First-principles data

* trigonal Pb5SnS3Te3 (No. 156): HSE06 calculated band gap 0.76 eV
* rhombohedral ordered Cd0.75Hg0.25Se (No. 160): BEEF-vdW calculated band gap 0.00 eV
* tetragonal RbCuMnTe2 (No. 119), uniaxial strain ε = -2.4% along [001]: SCAN+rVV10 calculated band gap 0.64 eV
* trigonal V2WS4Te2 (No. 156), same cell size and shape as Ta2WS4Te2: HSE06+D3(BJ) calculated band gap 0.00 eV
* CuO (Cmce), on the lattice of SnO: rev-vdW-DF2 calculated band gap 0.00 eV
* trigonal Ca2MnI6 (No. 162), at 2 GPa: HSE06 calculated band gap 3.88 eV
* tetragonal CoPt4 (No. 139), nonmagnetic calculation: PBEsol calculated band gap 0.00 eV
* rhombohedral Sc3AlSe3S3 (No. 146): HSE06 calculated band gap 2.12 eV
* tetragonal BiO2 (No. 141): HSE12 calculated band gap 0.00 eV; vs expt.: BiO2 (C2/c): band gap 2.0 eV (powder)
* monoclinic ordered Al2SSe1.5Te0.5 (No. 6): rev-vdW-DF2 (remark: doubtful: the gap is so narrow that the bands may be crossed or inverted) calculated band gap 0.09 eV
* orthorhombic ScHSSe (No. 36): HSE06+D3 calculated band gap 2.00 eV
* trigonal Ga2AlN3 (No. 156), biaxial ε_∥ = +2%, (0001) plane: HSE06 calculated band gap 3.62 eV; vs expt.: Ga2AlN3 (alloy, P63mc): band gap 4.09 eV (film, photoluminescence peak)